Calculated properties

With DFT-r2SCAN, we obtain for Ga₃N₂As (space group P3m1, trigonal) a lowest optical phonon at the zone centre (negative if imaginary) of 47.15 cm⁻¹.
Calculations on ordered CuSn₀.₅Si₀.₅O₃ (space group Pmm2, orthorhombic) with r2SCAN+D3(BJ) (remark: not the ground state) yield a formation energy of -1.6 eV/atom.
Calculations on pyroxene-type BiGaO₃ (+2.4% uniaxial strain along [001]) with PET-OMAD-S (machine-learned potential) yield an energy relative to the unstrained cell of 1.494 meV/atom and a uniaxial stress, positive in tension of 1.586 GPa.
Calculations on ZnC4H4Se2S2 (space group C2) with DFT-HSE06 yield a computed band gap of 3.0 eV.
With HSEsol, we obtain for CuLuSe2 (space group P3m1) (remark: without LO-TO splitting) a highest zone-center phonon of 232 cm-1.
Calculations on GeBi₂Te₄ (space group R3m, rhombohedral) with r2SCAN+rVV10+SOC yield a volume of 33 Å³/atom. Experiment gives GeBi2Te4 (R-3m) a volume of 29.61 Å³/atom (diffraction).
With DFT-HSE06, we obtain for Ga₂AlP₂As (space group P3̄m1, trigonal) a lowest optical phonon at the zone centre (negative if imaginary) of 62.70 cm⁻¹.
With r2SCAN+D3(BJ)-ATM, we obtain for CsTaOCl4 (space group C2) a volume of 26 Å³/atom.
Calculations on ordered Cs₁.₅K₀.₅AuAs₀.₅P₀.₅ (space group Pm, monoclinic) (+2% biaxial strain in the (001) plane, other dimensions held) with DD-r2SCANH yield a computed smallest direct gap of 1.877 eV.
With DFT-r2SCAN, we obtain for CsCuSe (space group Cmcm, orthorhombic) (-2.4% uniaxial strain along [100]) a lowest optical phonon at the zone centre (negative if imaginary) of 23.11 cm⁻¹, a mean electronic relative permittivity of 4.045 and a long-wavelength refractive index (mean over directions) of 2.011.
With DFT-r2SCAN, we obtain for γ''-NbNi₃ (-1% uniaxial strain along [001]) a volume of 12 Å³/atom. As measured, unstrained NbNi3 (I4/mmm) has a volume of 12.14 Å³/atom (diffraction).
With OFR2, we obtain for AlB4N5 (space group Imm2) a formation energy of -1.2 eV/atom.
With DFT-r2SCAN, we obtain for Na2Ti2O5 (space group C2/m) a formation energy of -2.9 eV/atom. Experiment gives Na2Ti2O5 (phase not stated) a formation enthalpy of -2539.7 kJ/mol (298 K).
Calculations on Rb₂LiTlCl₆ (space group Fm3̄m, cubic) (on the lattice of Cs2LiTlCl6) with DFT-PBEsol yield a computed band gap of 1.6 eV.
With DFT-r2SCAN, we obtain for Mg₂AgInSe₄ (space group Cm, monoclinic) an electron effective mass of 0.15 m_e.
Calculations on ScAg₅ (space group F4̄3m, cubic) with DFT (LDA) yield a density of states within about 0.2 eV of the Fermi level of 0.581 states/eV per atom.